* alpha-MoSi2 (space group I4/mmm): PET-MAD (a learned potential that was trained on r²SCAN), at its own relaxed structure and not DFT's average volume per atom 13.3 Å3/atom [experiment: volume = 13.42 Å³/atom (diffraction)]
* Ba4Ge3S9Cl2 (space group P63): HSE06 average volume per atom 28.9 Å3/atom [experiment: volume = 27.96 Å³/atom (293 K, diffraction)]
* rock-salt chromium mononitride (space group Fm-3m): PBE average volume per atom 8.8 Å3/atom [experiment: volume = 8.92 Å³/atom (diffraction)]
* spinel cobalt chromite (space group Fd-3m): HSEsol average volume per atom 10.0 Å3/atom [experiment: volume = 10.34 Å³/atom (diffraction)]
* YCu2 (space group Imma): PET-OMat (a learned potential that was trained on PBE), at its own relaxed structure and not DFT's average volume per atom 17.9 Å3/atom [experiment: volume = 18.07 Å³/atom (diffraction)]
* AlB2-type lutetium diboride: HSE06 average volume per atom 11.2 Å3/atom [experiment: volume = 11.26 Å³/atom (diffraction)]
* RbYTe₂O₆ (space group Pnma): HSE06+D3 average volume per atom 17.1 Å3/atom [experiment: volume = 17.90 Å³/atom (298 K, diffraction)]
* hcp Ru (space group P63/mmc): revPBE+D3 average volume per atom 13.3 Å3/atom [experiment: volume = 13.57 Å³/atom (diffraction)]